Simulation summary

Ni5Co (space group Amm2) | PBEsol | V/N: 10.4 Å³/atom
HgCo2RhSc4 (space group R-3m) | HSE06 (remark: doubtful) | V/N: 18.0 Å³/atom
B2 ScRu (space group Pm-3m) | PBEsol | V/N: 15.9 Å³/atom [experiment: volume = 16.43 Å³/atom (diffraction)]
SrGeF (space group R-3m) | LDA | V/N: 19.7 Å³/atom
Pt2Zn (space group Fd-3m) | HSE06 | V/N: 16.7 Å³/atom
Ni3Pt2CoFe2 (space group Pmmm), under 8 GPa | SevenNet-0 (machine-learned potential) | V/N: 11.8 Å³/atom
Co2RuW2Si4 (space group P3m1) | r2SCAN+rVV10 | V/N: 14.3 Å³/atom
Mo2TaB2 (space group P4/mbm) | HSE06 | V/N: 11.6 Å³/atom
NbCrCN (space group P4/mmm) | PET-OMat-S (machine-learned potential) | V/N: 10.4 Å³/atom
Al3InPAs3 (space group Pmm2), -2.4% [001] uniaxial strain | PBEsol | V/N: 23.3 Å³/atom
Ba2Al2O5 (space group P4/mmm), at 20 GPa | rigid-ion Morse (force field) | V/N: 11.8 Å³/atom
TiMoInC (space group P63mc) | PET-OMat-S (machine-learned potential) | V/N: 14.8 Å³/atom
Bi2AuAgSr2 (space group P-4m2), -1% [100] uniaxial strain | PBEsol | V/N: 29.3 Å³/atom
AlCu4 (space group P2_13), (110) in-plane biaxial strain of -1% | PET-OMAD-S (machine-learned potential) | V/N: 12.0 Å³/atom
c-TiS2 | PET-OMAD-S+D3(BJ) (machine-learned potential) | V/N: 17.3 Å³/atom [experiment: TiS2 (C2/m): volume = 39.12 Å³/atom (diffraction)]
Sc6NiPt3Cu6 (space group P-6) | PBEsol | V/N: 16.4 Å³/atom
CoMn2Si3 (space group Cmmm), +3% [100] uniaxial strain | CHGNet 0.3.0 (machine-learned potential) | V/N: 13.5 Å³/atom
TiTa3C2Si2 (space group P3m1) | r2SCAN | V/N: 13.5 Å³/atom
As2SeTe2 (space group R-3m) | optB88-vdW | V/N: 28.1 Å³/atom
La5Nb2O12 (space group C2/m) | PBEsol | V/N: 15.3 Å³/atom
Au7LaO12 (space group Im-3) | r2SCAN | V/N: 12.7 Å³/atom
NaGaCr2O8 (space group C2/m) | HSE06 | V/N: 13.5 Å³/atom
C5H5N3O (space group P-1), under 8 GPa | rVV10 | V/N: 7.4 Å³/atom [experiment: C5H5N3O (P-1) at ambient pressure: volume = 9.62 Å³/atom (122 K, diffraction)]
Al3Co3NbTa (space group P4mm) | r2SCAN | V/N: 13.7 Å³/atom